Simulation summary

Crystal & Space group & System & Theory & Remark & Result & measured \\
\hline
InAu$_{2}$Ag & P4/mmm & - & DFT (PBEsol) & - & near-Fermi-level density of states (DOS, window half-width ≈ 0.4 eV) 0.288 states/eV per atom; maximum zone-centre vibrational frequency of the computational cell 155.8 cm-1 & - \\
zinc-blende SiGe & F-43m & +2.25% uniaxial strain along [110], other dimensions held & WC & without LO-TO splitting & ω$_{max}$(Γ) 404 cm-1 & Si0.5Ge0.5 (diamond-type random alloy, Fd-3m): highest zone-centre phonon 490 cm⁻¹ (film, 300 K, Raman scattering) \\
CuAgS & P6$_{3}$/mmc & - & hybrid DFT (HSE06) & - & calculated band gap E$_{g}$ 0.00 eV & CuAgS (room-temperature orthorhombic (beta), Cmc21): band gap 0.9 eV (optical diffuse reflectance) \\
Ga$_{4}$PtZn$_{3}$ & P4/mmm & - & hybrid DFT (HSE06) & - & calculated band gap E$_{g}$ 0.00 eV & - \\
ordered Sn$_{0.125}$Ge$_{0.75}$Si$_{0.125}$ & P3m1 & at 1.5 GPa & GFN1-xTB (tight binding) & - & min. optical phonon freq. at Γ (imag. as negative) 28.87 cm-1 & - \\
Ga$_{5}$N$_{3}$Sb$_{2}$ & R3m & - & PET-OMat-S (machine-learned potential) & - & cell volume per atom 17.5 Å³ per atom & - \\
blue gold (In$_{2}$Au) & - & - & DFT-LDA & - & cell volume per atom 22.9 Å³ per atom & volume 22.91 Å³/atom (diffraction) \\
AuCdSr$_{2}$ & Amm2 & - & DFT (PBEsol) & - & bulk modulus B 33 GPa & - \\
ε1-Cu$_{3}$Ge & Pmmn & +3% biaxial strain in the (010) plane & hybrid DFT (HSE06) & without LO-TO splitting & ω$_{max}$(Γ) 200 cm-1 & - \\
ordered Mg$_{0.5}$Cd$_{0.5}$Se & P-4m2 & -1.5% biaxial strain in the (100) plane & DFT (PBEsol) & doubtful & average electronic part of the relative permittivity 6.005; polarization-averaged long-wavelength refractive index 2.451 & - \\
α-Si3N4 & P31c & - & DFT (r2SCAN) & without LO-TO splitting & ω$_{max}$(Γ) 1037 cm-1 & highest zone-centre phonon 1034 cm⁻¹ (powder, Raman spectroscopy at room temperature) \\
ordered Sn$_{0.125}$Ge$_{0.25}$Si$_{0.625}$ & I-42m & - & DFT (PBEsol) & - & calculated E$_{g}$ (direct) 0.398 eV & - \\